r²SCAN predicts that CaRhAs in Pnma has a volume per atom of 19 Å³/atom.

Measurements on BaTeO3 (P21/m) find a smallest direct gap of 3.8 eV (powder, diffuse reflectance). r2SCANh gives barium tellurite in P21/m a calculated smallest direct band-gap energy Eg,dir of 3.88 eV, a density of 5.57 g/cm3 and an energy above the lowest-energy combination of other phases of -30 meV per atom.

r2SCAN+rVV10 predicts that RbMo3O9 in C2/m has a magnetic moment of 0.0 μ_B/atom.

r²SCAN gives lithium aluminum disulfide in R-3m a volume per atom of 16 Å³/atom.

As measured, SnBr2 (Pnma) has a formation enthalpy of -63.6 kcal/mol (single crystal, 298 K). optB86b-vdW gives tin dibromide in Pnma an E_f of -0.8 eV per atom.

r²SCAN predicts that VCoB4 in P6/mmm has a density of 5.69 g/cm3, an energy above the lowest-energy combination of other phases of 120 meV per atom, a cohesive energy per atom of 6.07 eV per atom and a density of states at the Fermi energy of 0.23 per eV per atom.

r²SCAN gives Na2CdO2 in Pbcn a density of 4.34 g/cm3, an energy above the lowest-energy combination of other phases of 8 meV per atom and a cohesive energy per atom of 3.12 eV per atom.

r²SCAN predicts that KLaFe2O6 in P4/mmm has a magnetic moment of 0.0 μ_B/atom.

PBE predicts that Li2MnF5 in C2/c has an E_f of -2.7 eV per atom.

When CoF3 (hexagonal, R-3c) is measured, the density is 3.88 g/cm³. HSE06 gives cobaltic fluoride in C2/c a calculated smallest direct band-gap energy Eg,dir of 4.13 eV and a density of 3.70 g/cm3.

r²SCAN predicts that UON in P4/nmm has a magnetic moment of 0.3 μ_B/atom.

r2SCAN+rVV10 with independent particles and HSE06's gap, at long wavelengths gives Sr3Ga2P4 in C2/c (gap: HSE06, wavelength: 589, thickness: 500) an index of refraction n(λ → ∞) at the independent-particle level of 2.87 and a static birefringence Δn (IPA) of 0.171.